First-principles data

## antiperovskite Sc3InN (Pm-3m)
LDA results
heat of formation: -1.37 eV atom⁻¹

## CdCS₃ (R3̄c, rhombohedral)
PBEsol results
heat of formation: 0.01 eV atom⁻¹

## ruthenium monoaluminide (P6̄m2, hexagonal)
PET-MAD-S 1.6 (machine-learned potential) results
heat of formation: -0.45 eV atom⁻¹
observed: RuAl (Pm-3m): formation enthalpy = -124.1 kJ/mol, or -0.6431 eV/atom (powder, direct synthesis calorimetry)

## Ag-Au-Sn compound AgAuSn (I4/mmm, tetragonal)
PET-OMAD-S (machine-learned potential) results
heat of formation: -0.13 eV atom⁻¹

## half-Heusler LiCdN (F-43m)
PBEsol results
heat of formation: -0.03 eV atom⁻¹

## GaAl2P2Sb (P3m1)
MS2 results
remark: doubtful: it includes the strain energy of another functional's geometry
heat of formation: -0.47 eV atom⁻¹

## Ti2CuAl (I4/mmm)
r2SCAN results
heat of formation: -0.26 eV atom⁻¹

## In2AlP2Sb (P3m1)
PBEsol results
heat of formation: -0.18 eV atom⁻¹